Computed values

At the r2SCAN level, BGe₃Ta₅ (space group P6₃/mcm, No. 193) shows an average volume per atom of 15.1 Å³ per atom.

At the r2SCAN level, SrMg3Rh2 (space group P6/mmm) shows an average volume per atom of 20.9 Å³ per atom.

Experiment gives Ag2MoO4 (Fd-3m) a volume of 14.45 Å³/atom (298 K, diffraction). According to r²SCAN+rVV10, Ag₂MoO₄ (space group Fddd, No. 70) has an average volume per atom of 14.8 Å³ per atom.

At the r2SCAN level, Cu₃Ga (space group Pmmn, No. 59) shows an average volume per atom of 12.1 Å³ per atom.

According to r2SCAN, Hf2TiSnO8 (space group P2) has an average volume per atom of 11.6 Å³ per atom.

At the HSE06 level, La₂₃NaO₄₈PV₇ (space group Pm, No. 6) shows an average volume per atom of 15.9 Å³ per atom.

At the r2SCAN level, K₂S₃SeZnZr (space group Cm, No. 8) shows an average volume per atom of 24.3 Å³ per atom.

At the r2SCAN level, B₁₈F₂Li₆MgNaV₈ (space group P3m1, No. 156) shows an average volume per atom of 9.8 Å³ per atom.

According to r2SCAN, Cu₇Hf₁₆N₁₆Se₁₂ (space group R3m, No. 160) has an average volume per atom of 15.2 Å³ per atom.

According to r²SCAN+rVV10, CuKS₄Sc₂ (space group R3m, No. 160) has an average volume per atom of 20.2 Å³ per atom.

At the r2SCAN level, AgAsCaO₄ (space group Cmcm, No. 63) shows an average volume per atom of 13.9 Å³ per atom.

At the r²SCAN+rVV10 level, Cs₂Ga₁₄RbTh₆ (space group P6/mmm, No. 191) shows an average volume per atom of 27.6 Å³ per atom.

According to HSE06+D3, RhAs11S12Br12 (space group P1) has an average volume per atom of 23.6 Å³ per atom.

According to HSE06, Bi₂O₉Si₃ (space group P6₃/m, No. 176) has an average volume per atom of 14.1 Å³ per atom.

According to r2SCAN, O₅₀Si₂₄ (space group R3m, No. 160) has an average volume per atom of 22.7 Å³ per atom.

According to r2SCAN, Al₂OsTh (space group Cmcm, No. 63) (spin polarization neglected) has an average volume per atom of 19.8 Å³ per atom.

Experiment gives Lu2O5Si (C2/c) a volume of 12.84 Å³/atom (293 K, diffraction). According to r²SCAN+rVV10, X2-Lu₂O₅Si (space group C2/c, No. 15) has an average volume per atom of 12.6 Å³ per atom.

According to r²SCANh, CdTe₂ (space group Pa3̄, No. 205) has an average volume per atom of 31.3 Å³ per atom.

According to r²SCAN+rVV10, CrO₁₅Re₂Ta₂ (space group C2, No. 5) has an average volume per atom of 13.2 Å³ per atom.

At the r2SCAN level, IrOs₃ (space group P6₃/mmc, No. 194) shows an average volume per atom of 14.0 Å³ per atom.

At the r²SCAN+rVV10 level, Mg₈Se₉Zn (space group P3m1, No. 156) shows an average volume per atom of 20.1 Å³ per atom.

At the r²SCAN+rVV10 level, Ge₃₀MgTcTe₃₂ (space group Cm, No. 8) shows an average volume per atom of 26.9 Å³ per atom.

According to r²SCAN+rVV10, HgCdAs4 (space group F222) has an average volume per atom of 25.1 Å³ per atom.

At the r2SCAN level, Ge₂Li₂Mg₃Se₈ (space group P4̄, No. 81) shows an average volume per atom of 25.1 Å³ per atom.

According to r²SCAN+rVV10, EuGe₁₅SiTe₃₁ (space group P1, No. 1) has an average volume per atom of 33.4 Å³ per atom.

At the r2SCAN level, HfMg₄O₆ (space group C2, No. 5) shows an average volume per atom of 10.6 Å³ per atom.

At the r²SCAN+rVV10 level, BaMg2AlSb3 (space group C2/m) shows an average volume per atom of 32.5 Å³ per atom.

According to r2SCAN, BCu₁₅Sb₄Te₂₀ (space group I4̄, No. 82) has an average volume per atom of 26.8 Å³ per atom.

At the r²SCAN+rVV10 level, Al₂In₄P₈SiZn (space group P2, No. 3) shows an average volume per atom of 22.3 Å³ per atom.

At the r²SCAN+rVV10 level, KSiTe₂ (space group I4̄2m, No. 121) shows an average volume per atom of 41.4 Å³ per atom.

According to r²SCAN+rVV10, Ba₂I₂Pd (space group P3̄m1, No. 164) has an average volume per atom of 43.3 Å³ per atom.

At the r2SCAN level, AcAlN2 (space group Pmmn) shows an average volume per atom of 14.2 Å³ per atom.